Simulation summary

Formula, Space group, System, Method, Remark, Mean atomic volume [A^3/atom], lab value
W2ZrS5Te, Cm, -, vdW-DF2, -, 23.8, -
ordered Mo0.5W0.5NbSe4, "Pmm2, #25", -, rev-vdW-DF2, -, 21.2, -
Ta4Co5, I4/mmm, -, PET-OMat-S (machine-learned potential), -, 13.7, -
MgBePb2P4, "I-4, #82", -, PET-OMat-S (machine-learned potential), -, 23.9, -
CIP, "Pmmn, #59", -, PET-OMat-S+D3(BJ) (machine-learned potential), -, 30.1, -
Mg2TiO4, "Imma, #74", -, MACE-MPA-0 (machine-learned potential), -, 11.1, -
ordered Ta0.6Nb0.4C, "Immm, #71", +2.25% biaxial strain in the (010) plane, PET-OMat-S (machine-learned potential), -, 11.7, -
Pb3CdSe4, "I4/mmm, #139", at 8 GPa, LDA, -, 23.7, -
TiGeSi2O8, "Pm, #6", -, PBEsol, -, 8.9, -
C32H34N2O2S2, "P-1, #2", -, r2SCAN+rVV10, -, 8.9, "volume 9.44 Å³/atom (173 K, diffraction)"
CoNi2Ga, P4/mmm, -3% biaxial strain in the (001) plane, HSE06, -, 11.5, -
Ti4TaSi5, "P4/mmm, #123", -, PET-OMat-S (machine-learned potential), -, 14.8, -
PSO, "I4/mmm, #139", -, r2SCAN, -, 13.5, -
ordered Sn2Ge0.5Si0.5C, "Pm, #6", at 2 GPa, PET-MAD-S 1.6 (machine-learned potential), -, 21.6, -
Ba2FeCu3Ga10, "Cm, #8", -, r2SCAN, -, 18.6, -
C5H5ClIAs, "P21/m, #11", -, r2SCAN+D3(BJ), -, 16.7, -
MAX-phase Ta2GaC, -, -, PET-OMat-S (machine-learned potential), -, 14.5, -
InGaZnO4, R3m, +1% biaxial strain in the (10-10) plane, HSE06, -, 11.8, -
Pd4Ag, "R-3m, #166", -1% uniaxial strain along [11-20], r2SCAN, -, 15.3, -
ordered HfTiHgAl0.5Ga0.5, "Pmm2, #25", -, r2SCAN, -, 18.2, -
C3H6N2S, "P21/c, #14", at 2 GPa, HSE06+D3(BJ), doubtful: the cell isn't fully relaxed, 8.4, "C3H6N2S (P21/c) at ambient pressure: volume 9.55 Å³/atom (120 K, diffraction)"
FeCoAl, "I4mm, #107", -, SevenNet-0 (machine-learned potential), doubtful: it relaxed to a cell whose proportions differ from the given one's by over 8%, 11.8, -
YGe3, "Cmcm, #63", +1% biaxial strain in the (100) plane, PBEsol, -, 20.2, -
Ag6ZnGa, "P-6m2, #187", at 9 GPa, r2SCAN, -, 15.5, -
SrTi2HfO6, P-6m2, -, PET-OMat-S (machine-learned potential), -, 13.7, -
Zr2TiCo2Si3, "Cmc21, #36", -, r2SCAN+rVV10, -, 14.7, -
C18H12AuS12, "P-1, #2", -, HSE06+D3(BJ), -, 12.6, "volume 12.71 Å³/atom (9 K, diffraction)"
ZrNAt, "Pmmn, #59", -, rev-vdW-DF2, -, 25.4, -
CsRbK4I6, "C2/m, #12", -, HSE06, -, 48.8, -
CuIn3As2Se2, "P-4m2, #115", -, PET-MAD-S 1.6 (machine-learned potential), -, 26.4, -
Sc3YN2, "P63/mmc, #194", at 8 GPa, r2SCAN, -, 15.7, -
Mo2SnS6, "P3m1, #156", -, rev-vdW-DF2, -, 19.2, -